crystal  symmetry  system  theory  remark  result  measured
Ge6 Ti2 W1  C222  ε_biax = -1.5% in the (001) plane  DFT-PBEsol  -  V/N 14.8 Å^3/atom  -
h-BN  P6₃/mmc  ε_biax = +1.5% in the (0001) plane  GW (G0W0 from PBE)  -  theoretical minimum direct band gap 4.784 eV  BN (hexagonal (layered), P63/mmc): smallest direct gap 6.42 eV (film, 300 K, photocurrent excitation spectroscopy)
Hf2 S8 Ti1 Zr1  P2/m  +3% strain applied along the [010] axis  GW (G0W0 from PBE)  -  theoretical minimum direct band gap 1.409 eV  -
Ba3 S1 Si1  Pm-3m  -  SevenNet-0 (machine-learned potential)  -  V/N 40.7 Å^3/atom  -
high quartz (SiO₂)  -  -0.75% strain applied along the [1-100] axis  BKS (force field)  -  strain energy 0.325 meV atom⁻¹; applied uniaxial stress (σ > 0 for tension) -0.993 GPa  -
delta-AuSn  P63/mmc  +2% uniaxial strain along [11-20]  DFT (r2SCAN)  -  softest optical mode frequency at q = 0 (negative if unstable) 47.86 cm-1  -
Co3 Fe1  P-3m1  -  DFT-PBEsol  -  theoretical E_gap 0.00 eV  -
Pb6 S3 Se1 Te2  C2/m  -  DFT-PBE  -  theoretical E_gap 0.56 eV  -
half-Heusler TiCoAs  -  pressurized to 10 GPa  DFT-PBE  -  softest optical mode frequency at q = 0 (negative if unstable) 271.6 cm-1  -
Al1 N1  -  (11-20) in-plane biaxial strain of +2.4%, no out-of-plane cell relaxation  PBE0@PBE  -  theoretical minimum direct band gap 5.755 eV  unstrained Al1 N1 (2H, P63mc): band gap 6.2 eV (direct)
Mo1 O8 Ti1 W1 Zr1  Pm  -  DFT-PBEsol  -  total magnetic moment per atom 0.14 Bohr magnetons per atom  -
Mo1 S8 Sn1 Ti2  P3m1  -  PET-MAD-S 1.6 (machine-learned potential)  doubtful: it includes the strain energy of another functional's geometry  enthalpy of formation -1.02 eV per atom  -